First-principles data

formula & symmetry & system & theory & remark & volume [Å³/atom] & experiment \\
\hline
trigonal TiTaNbC$_{3}$ & P$\bar{3}$m1, No. 164 & - & GGA-PBEsol & - & 10.6 & - \\
rhombohedral ordered Cd$_{0.25}$Mg$_{0.75}$S$_{0.75}$Se$_{0.25}$ & R3m, No. 160 & - & PET-OMat-S (machine-learned potential) & - & 24.8 & - \\
CuSnSb2 & Cmmm & - & r²SCAN & - & 24.2 & - \\
rhombohedral ordered Mg$_{0.2}$Cd$_{0.2}$Zn$_{0.6}$S & R3m, No. 160 & +2% (0001) biaxial strain & GGA-PBEsol & - & 21.4 & - \\
tetragonal Fe$_{2}$Co & I4/mmm, No. 139 & external pressure of 8 GPa & HSE06 & - & 11.4 & - \\
rhombohedral platinum monogermanide (PtGe) & R$\bar{3}$m, No. 166 & - & r²SCAN+SOC & - & 17.5 & PtGe (Pnma): volume 16.08 Å³/atom (diffraction) \\
Cu2GeS2Te & Cm & - & r²SCAN & - & 20.9 & - \\
cubic AuSb & Fm$\bar{3}$m, No. 225 & - & PET-OMAD-S (machine-learned potential) & - & 22.6 & - \\
2H-tantalum diselenide & P6$_{3}$/mmc, No. 194 & -0.8% [1$\bar{1}$00] uniaxial strain & rev-vdW-DF2 & - & 22.5 & unstrained TaSe2 (P63/mmc): volume 21.58 Å³/atom (diffraction) \\
monoclinic ordered Cs$_{0.75}$Rb$_{1.25}$Te & Pm, No. 6 & - & GGA-PBEsol & - & 47.2 & - \\
orthorhombic WNbC$_{2}$ & Amm2, No. 38 & - & PET-OMat-S (machine-learned potential) & - & 11.1 & - \\
tetragonal Ag$_{2}$BC$_{2}$ & I4/mmm, No. 139 & - & PET-OMat-S (machine-learned potential) & - & 12.9 & - \\
cubic PdTl$_{2}$F$_{6}$ & Fm$\bar{3}$m, No. 225 & -2.25% [110] uniaxial strain & GGA-PBEsol & - & 17.1 & - \\
B2 TiCu & - & - & HSE06 & - & 14.4 & TiCu (P4/mmm): volume 14.08 Å³/atom (diffraction) \\
RbSc2Cl7 & Cmmm & -3% biaxial strain in the (001) plane & r²SCAN & - & 25.1 & - \\
monoclinic Ga$_{2}$AlAsS$_{3}$ & Cm, No. 8 & - & MS2 & - & 22.7 & - \\
trigonal Ti$_{5}$NbCN$_{5}$ & P3m1, No. 156 & - & r²SCAN & - & 9.8 & - \\
chalcopyrite-ordered In$_{0.5}$Ga$_{0.5}$As & - & - & r²SCAN+SOC & - & 25.4 & - \\
Ca3GaO & Pm-3m & +1.6% biaxial strain in the (001) plane & r²SCAN+rVV10 & doubtful: the k-mesh, or the interpolation on it, may be too coarse & 22.1 & - \\
hexagonal CaZn$_{2}$O$_{3}$ & P6$_{3}$mc, No. 186 & - & rigid-ion Morse (force field) & - & 13.8 & - \\
Sr6ZrO8 & Fm-3m & at 8 GPa & HSE06 & - & 16.2 & - \\
monoclinic ordered Si$_{0.5}$Ge$_{0.5}$ & P2$_{1}$, No. 4 & - & GFN1-xTB (tight binding) & - & 21.3 & - \\
SrPbSe2 & P4/mmm & - & r²SCAN0 & - & 29.9 & - \\
rhombohedral PbIrF$_{6}$ & R$\bar{3}$, No. 148 & - & vdW-DF-cx & - & 14.7 & - \\